First-principles data

hybrid DFT (HSE06) predicts that Ti2V3N5 [P-6m2] has a largest spin moment on one atom of 0.719 μB.
DFT (r2SCAN) gives MnGa2Se4 [I-4] (parallel magnetic moments) a largest spin moment on one atom of 4.236 μB. Experiment gives MnGa2Se4 (I-4) an ordered moment of 4.8 μB (for Mn, neutron powder diffraction at 4.2 and 3 K).
hybrid DFT (HSE06) predicts that Fe2YO [Imma] has a largest spin moment on one atom of 2.602 μB.
DFT (r2SCAN) predicts that V4Cd5O12 [C2/c] has a largest spin moment on one atom of 1.592 μB.
hybrid DFT (HSE06) gives CrP2Se6 [R3] a largest spin moment on one atom of 3.080 μB.
hybrid DFT (HSE06) gives double perovskite Ba2CoWO6 a largest spin moment on one atom of 2.719 μB. As measured, it has an ordered moment of 2 μB (cubic double perovskite, rock-salt ordered, powder, for Co, 2 K, neutron diffraction).
LDA (VWN) predicts that GdBi2O4Cl [P4/mmm] ((001) biaxial strain, ε = -2%) has a largest spin moment on one atom of 6.895 μB.
PBEsol+SOC gives Na2LiFeH6 [P-3m1] (++− spin pattern) a largest spin moment on one atom of 1.090 μB, a largest orbital moment on one atom, in size of 0.282 μB and an energy relative to the parallel start of 1.942 meV per Fe atom.
HISS predicts that Ca2V3O8 [C2/m] (+0.75% biaxial strain in the (001) plane) has a largest spin moment on one atom of 0.852 μB.
PBEsol+U+SOC predicts that NpBr3 [P6_3/m] has a largest spin moment on one atom of 3.691 μB and a largest orbital moment on one atom, in size of 2.682 μB.
hybrid DFT (HSE06) gives TiGaO3 [R3c] a largest spin moment on one atom of 0.887 μB.
MVS predicts that Mn2SnSe4 [I-42m] (at the lattice parameters of Mn2GeSe4) has a largest spin moment on one atom of 4.221 μB.
DFT (r2SCAN) gives Rb4Mn2O5 [C2/c] a largest spin moment on one atom of 3.660 μB.
optB88-vdW+U gives SrBiFeSnO6 [R3] (remark: not the ground state) a largest spin moment on one atom of 4.245 μB.
DFT (r2SCAN) gives BaFeSeO6 [C2] (+−+− spin arrangement) a largest spin moment on one atom of 1.765 μB and an energy relative to the parallel start of 7.657 meV per Fe atom.
PBEsol+U+SOC predicts that BeMnO2 [I-42d] (at the lattice parameters of BeMgO2) has a largest spin moment on one atom of 4.533 μB and a largest orbital moment on one atom, in size of 0.000 μB.
AM05 predicts that NiS2O7 [P-1] has a largest spin moment on one atom of 1.620 μB.
DFT (r2SCAN) predicts that MnGe4S5 [I4] (remark: not the ground state) has a largest spin moment on one atom of 4.455 μB.
hybrid DFT (HSE06) predicts that CsCuBr3 [P6_3/mmc] has a largest spin moment on one atom of 0.453 μB.
DFT (PBEsol) gives Fe2P2O7 [C2/m] (uniaxial strain ∥ [010]: +1%, transverse dimensions constant) a largest spin moment on one atom of 3.606 μB, an energy relative to the unstrained cell of 0.381 meV/atom and a uniaxial stress, positive in tension of 1.655 GPa.
HLE17 gives hexagonal Gd2O3 [P-3m1] a largest spin moment on one atom of 6.646 μB.
DFT (r2SCAN) gives Mn3MoO6 [R-3] a largest spin moment on one atom of 4.409 μB and a median energy of the optical transitions of 0.986 eV.
DFT (PBEsol) gives Heusler MnNi2Sb [Fm-3m] a largest spin moment on one atom of 3.493 μB.
r2SCAN+rVV10 predicts that Cs2MnBr4 [I4/mmm] (at the lattice parameters of Cs2MnCl4) has a largest spin moment on one atom of 4.523 μB.
DFT (r2SCAN) gives MnSe [P63/mmc] (spins 90° spiral) (remark: doubtful: it relaxed to a cell whose proportions differ from the given one's by over 8%) a largest spin moment on one atom of 4.435 μB and an energy relative to the parallel start of -96.23 meV per Mn atom.
PBEsol+U gives T-phase BiFeO3 a largest spin moment on one atom of 3.987 μB. Experimentally, BiFeO3 (R3c) has an ordered moment of 3.9 μB (for Fe, give or take 0.2, including the spin that spreads onto neighbouring oxygen, at 5 K, by inelastic neutron scattering, on a single crystal).
DFT (r2SCAN) gives NiGeO3 [Cmcm] a largest spin moment on one atom of 1.669 μB.
PBE+U gives CaFe3O4 [R-3c] a largest spin moment on one atom of 3.730 μB.
DFT (r2SCAN) predicts that SbNiCl6 [R-3] (at p = 3 GPa) has a largest spin moment on one atom of 1.446 μB.
HISS predicts that InCoGaF6 [C2] has a largest spin moment on one atom of 2.751 μB.
DFT-LDA gives O [P4_2/mnm] (at p = 6 GPa) a largest spin moment on one atom of 0.515 μB.
DFT (PBEsol) predicts that WCo4Al [F-43m] (remark: doubtful) has a largest spin moment on one atom of 0.371 μB.